{"formula": "W2MoS6", "sg": "Cm", "case": "sheet, 1 layer", "xc": "vdW-DF-cx", "calculated Eg [eV]": 1.9}
{"formula": "alpha-moly disilicide", "xc": "PET-MAD-S 1.6 (machine-learned potential)", "enthalpy of formation [eV/atom]": -0.5, "experiment": "formation enthalpy -134 kJ/mol (298 K)"}
{"formula": "Sn₂GeSSe₅", "sg": "#8", "case": "2D form, 1 ML", "xc": "r²SCAN+D3(BJ)", "remark": "doubtful", "valence band maximum below the vacuum level [eV]": 6.3}
{"formula": "W₃MoS₄Se₄", "sg": "#6", "xc": "r²SCAN+D3(BJ)", "average volume per atom [Å³ per atom]": 19}
{"formula": "Mg2Cd2HgTe5", "sg": "R3m", "case": "Sb substituting for Cd (site 1 of 2), 25% Sb", "xc": "vdW-DF-cx", "calculated energy separation between the highest filled and lowest empty states [eV]": 0.000}
{"formula": "Cd₂Zn₄Se₃Te₃", "sg": "#156", "case": "neutral missing Zn atom (v_Zn) (site 2 of 4), 36-atom host supercell, chemical potentials taken from the elemental phases", "xc": "WC", "remark": "doubtful: it includes the strain energy of another functional's geometry", "energy of formation [eV]": 2.0}
{"formula": "wurtzite AlP", "sg": "P63mc", "case": "(10-10) surface, 13.5 Å film", "xc": "PBE0@PBE", "CBM depth below vacuum [eV]": 3.3}
{"formula": "Bi₄S₃Te₃", "sg": "#8", "case": "2D form, 2-layer slab", "xc": "r²SCAN+rVV10", "remark": "doubtful", "valence band maximum below the vacuum level [eV]": 4.8}
{"formula": "NbWSi4", "sg": "C2/m", "case": "(100) surface, 16.0 Å film", "xc": "PBE", "remark": "doubtful: it includes the strain energy of another functional's geometry", "surface energy γ [J/m2]": 2.1}
{"formula": "CoC2N2S2", "sg": "C2/m", "case": "sheet, 2 layers", "xc": "rev-vdW-DF2", "net magnetization [μB per atom]": 0.1}
{"formula": "Sn₃S₄Se₂", "sg": "#8", "case": "2D form, 2-layer slab", "xc": "PBE+D3(BJ)", "remark": "doubtful", "CBM depth below vacuum [eV]": 5.1}
{"formula": "BaHfS₃ (barium hafnium sulfide)", "sg": "#140", "case": "neutral missing S atom (v_S) (6-fold site), 30-atom host supercell, chemical potentials taken from the elemental phases", "xc": "PBEsol", "energy of formation [eV]": 3.4}
{"formula": "ThSiO4", "case": "(110) film, about 13 Å thick, with Se for the outermost O", "xc": "r2SCAN", "CBM depth below vacuum [eV]": 3.7}
{"formula": "Co₂NiSi₆ (cobalt nickel silicide)", "sg": "#12", "case": "neutral missing Co atom (v_Co), calculated in a cell of 36 atoms", "xc": "r2SCAN", "average nearest-neighbor outward relaxation at the defect site [angstrom]": -0.043, "largest atomic shift in the host crystal [angstrom]": 0.088}
{"formula": "SrCuFeO3", "sg": "Amm2", "case": "(010) surface, 3.9 Å film", "xc": "PBEsol", "density of electronic states g(E) within roughly 0.2 eV on either side of the Fermi level [states/eV per atom]": 0.312, "spin polarisation of the electronic states near the Fermi level [%]": 58.11, "maximum atom-resolved spin moment [Bohr magnetons]": 2.701}
{"formula": "WSeTe", "sg": "P-3m1", "case": "sheet, 1 layer", "xc": "rVV10", "remark": "doubtful", "valence band maximum below the vacuum level [eV]": 5.4}
{"formula": "Ni (nickel)", "case": "(111) facet, d_slab = 6.0 Å", "xc": "PW91", "surface energy γ [J/m2]": 1.9, "experiment": "Ni (Fm-3m): mean surface energy 2.3 J/m²"}
{"formula": "InGa₂AlSb₄ (indium gallium aluminum antimonide)", "sg": "#156", "case": "(112̄0) facet, d_slab = 6.6 Å", "xc": "PET-MAD-S 1.6+D3(BJ) (machine-learned potential)", "surface energy γ [J/m2]": 0.6}
{"formula": "Zn₂Cd₂SSeTe₂", "sg": "#25", "xc": "MACE-MPA-0 (machine-learned potential)", "enthalpy of formation [eV/atom]": -0.6}
{"formula": "delta1-molybdenum mononitride(112̄0) surface", "case": "d_slab = 8.5 Å", "xc": "MACE-MPA-0 (machine-learned potential)", "surface energy γ [J/m2]": 2.1}
{"formula": "Ga₂AlAs₂Sb", "sg": "#156", "case": "Mg incorporated on the Ga sublattice (Mg_Ga) (next to 1 As and 3 Sb), 1 out of 8", "xc": "HSEsol", "remark": "doubtful: the k-mesh, or the interpolation on it, may be too coarse", "net spin magnetisation per cell [Bohr magnetons]": 0.000, "maximum atom-resolved spin moment [Bohr magnetons]": 0.000}
{"formula": "Ga₂TeSe", "sg": "#187", "xc": "HSE06", "calculated largest energy gap near the Fermi level [eV]": 0.892, "calculated energy separation between the highest filled and lowest empty states [eV]": 0.892, "experiment": "GaTe0.5Se0.5 (alloy, monoclinic, C2/m): band gap 1.8 eV (nanostructure, photoluminescence)"}
{"formula": "Mg₂Ni₃P (magnesium nickel phosphide)", "sg": "#166", "case": "neutral missing P atom (v_P), calculated in a cell of 24 atoms", "xc": "PBE", "density of electronic states g(E) within roughly 0.4 eV on either side of the Fermi level [states/eV per atom]": 0.485}
{"formula": "monoclinic lanthanum orthotantalate(001) surface", "sg": "#14", "case": "d_slab = 11.5 Å", "xc": "revPBE", "valence band maximum below the vacuum level [eV]": 5.5}